Calculated properties

Hf3VN4 in #221 / DFT-PBEsol (remark: doubtful) / volume: 10.8 Å³ per atom
HfO2 in P42/nmc, +1.5% biaxial strain in the (001) plane / rVV10 / volume: 11.7 Å³ per atom; vs measured: unstrained HfO2 (P21/c): volume = 11.53 Å³/atom (diffraction)